Simulation summary

## ordered Sn₀.₁₂₅Si₀.₃₇₅Ge₀.₅ in Pmm2, (001) in-plane biaxial strain of +2%
PET-OMat-S (machine-learned potential) results
volume: 24.2 Å³/atom

## NbC in P-6m2
rSCAN results
volume: 11.5 Å³/atom
experiment: NbC (Fm-3m): volume = 11.16 Å³/atom (diffraction)

## CaTiCl₅ in C2/c, +1.5% [001] uniaxial strain
PBEsol results
volume: 25.8 Å³/atom

## Ni₂Cu₃ in C2/m
MACE-MPA-0 (machine-learned potential) results
volume: 11.5 Å³/atom

## ordered Mg₀.₅Zn₀.₅F₂ in I4₁/amd, pressure: 2.5 GPa
PET-OMat-S (machine-learned potential) results
volume: 10.5 Å³/atom

## wurtzite InP in P63mc
Vashishta (force field) results
volume: 25.8 Å³/atom
experiment: InP (F-43m): volume = 25.03 Å³/atom (diffraction)

## Sn3Si5C4Ge4 in P3m1, at 2.5 GPa
PBEsol results
volume: 17.1 Å³/atom

## rock-salt InN in Fm3̄m, (001) in-plane biaxial strain of -1.5%
PBE results
volume: 13.0 Å³/atom
experiment: unstrained InN (P63mc): volume = 15.39 Å³/atom (diffraction)